Simulation summary

| Formula | Symmetry | System | Method | Remark | Volume [Å³ per atom] | experimental value |
|---|---|---|---|---|---|---|
| B7NAs6 | R3, #146 | - | DFT (PBEsol) | - | 12.2 | - |
| LaAuO2 | R-3m, #166 | +0.5% equibiaxial strain in (0001) | BLYP | - | 21.0 | - |
| YbNi4Cd | F-43m, #216 | -1% equibiaxial strain in (111) | SevenNet-0 (machine-learned potential) | - | 13.8 | - |
| Ca2HfS4 | I4/mmm, #139 | - | optPBE-vdW | - | 24.7 | - |
| Au2InBS4 | I-4, #82 | - | r2SCAN meta-GGA | - | 19.8 | - |
| SrAgLaIn | P4mm, #99 | - | optB88-vdW | - | 30.1 | - |
| Co2NiAl | P4/mmm, #123 | at 12 GPa | r2SCAN meta-GGA | - | 10.6 | - |
| NbW4Mo | C2/m, #12 | -3% uniaxial strain parallel to [010] | vdW-DF2 | - | 17.1 | - |
| ordered Mg0.5Zn0.5O | P4/nmm, #129 | at 4.5 GPa | DFT (PBEsol) | - | 9.3 | - |
| ZrW2S5Se | Cm, #8 | - | r2SCAN+rVV10 | - | 20.3 | - |
| MgSn2As2 | C2/m, #12 | - | HSE12s | - | 24.0 | - |
| NbWRuC | P-6m2, #187 | - | SCAN | - | 13.2 | - |
| AgBi3S6 | P-1, #2 | -1.6% uniaxial strain parallel to [010] | PET-OMat-S (machine-learned potential) | - | 25.3 | - |
| ScSeF | C2/m, #12 | +0.75% equibiaxial strain in (001) | r2SCAN+D3(BJ) | - | 17.9 | - |
| Ga2Al4N3As3 | Cm, #8 | - | DFT (PBEsol) | - | 16.0 | - |
| Nb4W | I4/m, #87 | - | HSE12 | - | 17.4 | - |
| BaMn2SbAs | I4mm, #107 | - | DFT (PBEsol) | not the ground state | 21.4 | - |
| Ga4N2PAs | P3m1, #156 | - | PET-OMat-S (machine-learned potential) | - | 16.6 | - |
| copper indium sulfide | P3m1, #156 | - | PET-OMat-S+D3(BJ) (machine-learned potential) | - | 20.9 | CuInS2 (I-42d): volume 21.20 Å³/atom (diffraction) |
| Ca2YS3 | P-3m1 | - | r2SCAN+D3(BJ) | - | 21.8 | - |
| CaCuO2 | P4/mmm | +0.75% uniaxial strain along [110] | HSE06 hybrid DFT | - | 11.8 | - |
| MgLaAgSi2 | I-4m2, #119 | - | HSE06 hybrid DFT | - | 20.4 | - |
| Sc3As2S | Immm, #71 | at 10 GPa | DFT (PBEsol) | - | 17.3 | - |
| Cs4Au2PAs | Amm2, #38 | - | PET-MAD-S 1.6 (machine-learned potential) | - | 36.2 | - |
| Sr2HfO4 | Pbam, #55 | - | vdW-DF3-opt1 | - | 14.6 | - |
| CsLi2Cl2I | P21/m | - | MACE-MPA-0 (machine-learned potential) | - | 33.5 | - |
| InScAl3N5 | R3m, #160 | +1.2% uniaxial strain parallel to [0001] | HSE12 | - | 12.2 | - |
| BaSnN2 | I-42d, #122 | - | PBEsol+D3(BJ)-ATM | - | 17.6 | - |
| Sr2Au3Si | Pmm2 | - | HSE06 hybrid DFT | - | 25.1 | - |
| CdHgZn2Se4 | Cm, #8 | +1% uniaxial strain parallel to [100] | r2SCAN meta-GGA | - | 25.9 | - |
| TaCu2 | I4/mmm, #139 | - | HSE06 hybrid DFT | - | 14.0 | - |
| Sc2InAl3N6 | P3m1 | - | N12 | - | 9.8 | - |